When CaTi2O4-type MgCr2O4 is calculated with PBE+U, the site-resolved spin magnetic moment of Cr is 2.41 Bohr magnetons. Measurements on MgCr2O4 (I41/amd) find an ordered moment of 2.08 μB (for Cr, neutron diffraction).
When CrF3 (R-3c) is calculated with HSE06, the site-resolved spin magnetic moment of Cr is 2.42 Bohr magnetons. Measurements on CrF3 (R-3c) find an ordered moment of 3 μB (rhombohedral VF3 type, for Cr, neutron diffraction).
When CrF2 (P21/c) is calculated with optB86b-vdW, the site-resolved spin magnetic moment of Cr is 3.06 Bohr magnetons. Experimentally, it has an ordered moment of 3.96 μB (distorted rutile, for Cr).
We ran r²SCAN+D4 on Cr2GeC MAX phase and found that its site-resolved spin magnetic moment of Cr is 1.98 Bohr magnetons.
When CrP4 (C2/c) is calculated with PBE0, the site-resolved spin magnetic moment of Cr is 1.79 Bohr magnetons.
When SmCrO3 (Pnma) is calculated with HSE06+D3 (remark: 4f moments left out), the site-resolved spin magnetic moment of Cr is 2.38 Bohr magnetons.
When Cr3B4 (Immm) is calculated with PBEsol, the site-resolved spin magnetic moment of Cr is 0.00 Bohr magnetons.
We ran revPBE+D3 on LiCrGe2O6 pyroxene and found that its site-resolved spin magnetic moment of Cr is 2.31 Bohr magnetons. In experiments on it, the ordered moment is 2.33 μB (monoclinic pyroxene, low-temperature, powder, for Cr, neutron diffraction).
When pseudo-hollandite TlCr5Se8 is calculated with MS2, the site-resolved spin magnetic moment of Cr is 2.70 Bohr magnetons.
When Cr3C2 (Pnma) is calculated with revPBE+D3, the site-resolved spin magnetic moment of Cr is 0.00 Bohr magnetons and the site-resolved spin magnetic moment of C is 0.00 Bohr magnetons.
When CuCrO2 (R-3m) is calculated with r²SCAN0, the site-resolved spin magnetic moment of Cr is 2.48 Bohr magnetons. Experiment gives it an ordered moment of 2.8 μB (for Cr, give or take 0.2, the largest moment of an elliptical helix, at 5 K, by neutron diffraction, on a single crystal).
When Cr5B3 (I4/mcm) is calculated with SCAN, the site-resolved spin magnetic moment of Cr is 0.25 Bohr magnetons.
We ran r2SCAN on 1T-CrTe2 (P-3m1) and found that its site-resolved spin magnetic moment of Cr is 2.98 Bohr magnetons.
When spinel ZnCr2Se4 (r²SCAN-relaxed geometry) is calculated with PBEsol with its own U and V, the site-resolved spin magnetic moment of Cr is 3.28 Bohr magnetons. Measurements on it find an ordered moment of 3 μB (for Cr, 4.2 K).
When ZnCr2O4 (Fd-3m) (on the r2SCAN+U structure) is calculated with r²SCAN with its own U and V, the site-resolved spin magnetic moment of Cr is 2.50 Bohr magnetons.
When marcasite-type CrSb2 is calculated with LDA, the site-resolved spin magnetic moment of Cr is 2.19 Bohr magnetons. In the lab, CrSb2 (Pnnm) shows an ordered moment of 1.94 μB (marcasite/loellingite type, for Cr, 4 K, neutron diffraction).
When Cr2SiO4 (Fddd) is calculated with r²SCAN+U, the site-resolved spin magnetic moment of Cr is 2.99 Bohr magnetons.
When rhombohedral CrBr3 is calculated with B3LYP (remark: it relaxed far from the starting structure), the site-resolved spin magnetic moment of Cr is 2.92 Bohr magnetons. When CrBr3 (R-3) is measured, the ordered moment is 2.83 μB (rhombohedral BiI3 type, for Cr, polarized neutron diffraction).
We ran B3LYP on spinel CdCr2Se4 and found that its site-resolved spin magnetic moment of Cr is 3.03 Bohr magnetons.
When Cr3Si (Pm-3n) is calculated with RPBE, the site-resolved spin magnetic moment of Cr is 0.00 Bohr magnetons.
When PdCrO2 (R-3m) is calculated with r²SCAN+D3, the site-resolved spin magnetic moment of Cr is 2.32 Bohr magnetons. When it is measured, the ordered moment is 2.2 μB (for Cr, at 2 K, by neutron diffraction, on a single crystal).
When Ca3Cr2Si3O12 (Ia-3d) is calculated with BEEF-vdW, the site-resolved spin magnetic moment of Cr is 2.46 Bohr magnetons.
When YCrO4 (I41/amd) is calculated with revTPSS, the site-resolved spin magnetic moment of Cr is 0.76 Bohr magnetons.
We ran r²SCAN+D4 on K3Cr2P3S12 (P21/c) and found that its site-resolved spin magnetic moment of Cr is 2.72 Bohr magnetons.